Computed values

Crystal & Symmetry & Method & Remark & Formation energy from the elements [eV per atom] & experimental value \\
\hline
B1 Pt1 & P6_3/mmc, No. 194 & PBEsol+SOC & - & 0.1 & - \\
Ca4 Pb1 Te5 & I4/mmm, No. 139 & rMS-RPBEl & doubtful: it includes the strain energy of another functional's geometry & -1.4 & - \\
NiAu3 & P63/mmc & vdW-DF-C09 & - & 0.1 & - \\
Ge3 La2 Rh4 Zn1 & P-4m2, No. 115 & HSE & - & -1.0 & - \\
Pd2In & R3m & r²SCAN & - & -0.3 & Pd2In (Pnma): formation enthalpy = -181.2 kJ/mol (powder, 320 K, liquid-tin solution calorimetry) \\
As2 Ti1 Zr1 & P-6m2, No. 187 & LDA & doubtful: it includes the strain energy of another functional's geometry & -1.1 & - \\
Al1 Cu1 Hg2 S4 & I-4, No. 82 & mBEEF & doubtful: it includes the strain energy of another functional's geometry & -0.5 & - \\
Cd2 S1 Te2 Zn1 & Imm2, No. 44 & r²SCAN & - & -0.6 & - \\
Ag1 Mg2 Y1 & F-43m, No. 216 & vdW-DF-C09 & - & -0.2 & - \\
Nb1 Sc2 Si2 & P4/mbm, No. 127 & LDA & - & -0.7 & - \\
Ru1 Te1 Zr1 & F-43m, No. 216 & PET-MAD-S 1.6 (machine-learned potential) & - & -0.8 & - \\
Al3 As1 In2 P4 & R3m, No. 160 & GGA-PBEsol & - & -0.4 & - \\